Calculated properties

DFT (r2SCAN) run on cubic perovskite calcium zirconate, at 3 GPa (remark: doubtful) finished: orientationally averaged effective hole mass (harmonic average) = 1.274 m_e
AM05 run on NbC (P63/mmc), on the lattice of NbN (remark: doubtful) finished: average Fermi velocity = 4.444 10⁵ m/s
SevenNet-0 (machine-learned potential) run on B2NP (R3m, #160), +3% biaxial strain in the (0001) plane finished: volume = 9.2 A^3/atom
DFT-PBEsol run on ordered In0.5Al0.5 (Cmmm, #65) finished: density of states N(E) averaged over approximately EF ± 0.2 eV = 0.465 states/eV per atom, average Fermi velocity = 14.45 10⁵ m/s
DFT-PBE run on Sc5Co2In4 (Pbam, #55) finished: lattice constant a = 7.572 Å, b-axis length = 17.30 Å, c = 3.351 Å; vs expt.: a = 7.594, b = 17.34, c = 3.313 Å (single crystal, 296 K, single-crystal X-ray diffraction, on the paper's own axes)
MACE-MPA-0 (machine-learned potential) run on TiCoGa5 (P4/mmm, #123) finished: enthalpy of formation = -0.36 eV per atom
DFT-PBEsol run on WReS4 (P-6m2, #187) finished: density of states N(E) averaged over approximately EF ± 0.2 eV = 0.597 states/eV per atom, spin polarisation in the vicinity of the Fermi level = 6.64 %, maximum spin magnetic moment on a single atom = 0.157 μ_B
rVV10 run on MgAg2 (Fd-3m, #227), on the lattice of MgCu2 finished: density of states N(E) averaged over approximately EF ± 0.2 eV = 0.420 states/eV per atom
MS2 run on wurtzite BP (P63mc) finished: GH = 176.3 GPa, Young's modulus (Voigt–Reuss–Hill average) = 396.7 GPa, second-order elastic constant C11 = 435.6 GPa, second-order elastic constant C12 = 62.04 GPa, second-order elastic constant C13 = 26.45 GPa; vs expt.: BP (F-43m): shear modulus = 136 GPa, Young's modulus = 324 GPa
DFT-PBEsol run on MnFeCo2 (P2/m, #10) finished: net magnetic moment μ = 2.12 Bohr magnetons per atom
DFT-PBE run on Cd3SeTe2 (I-4m2, #119), -1.2% uniaxial strain along [100] finished: volume = 34.2 A^3/atom
PBE+U run on MgMnVO4 (Cmcm, #63) finished: maximum spin magnetic moment on a single atom = 4.530 μ_B
DFT-PBE run on Sr2TiMnO6 (P4/mmm), +1.6% biaxial strain in the (001) plane (remark: not the ground state) finished: volume = 12.0 A^3/atom
DFT (LDA) run on Sn3Ge5Se7Te (Pm), +1.8% shear strain between [100] and [010] (remark: doubtful: the k-points may have missed a band edge, or a crossing of bands) finished: effective mass of electrons = 0.19 m_e
DFT-PBEsol run on L10 NiFe (P4/mmm, #123), started as Cmmm finished: volume = 10.7 A^3/atom; vs expt.: volume = 11.49 Å³/atom (diffraction)
DFT-PBEsol run on SnGe9 (Imm2), at 4 GPa finished: lattice constant a = 4.008 Å, b-axis length = 20.04 Å, c = 5.663 Å, ρ = 5.638 g/cm^3, mean distance to the closest neighbouring atom = 2.433 Å, distance from tin to the closest atom in its first coordination shell = 2.552 Å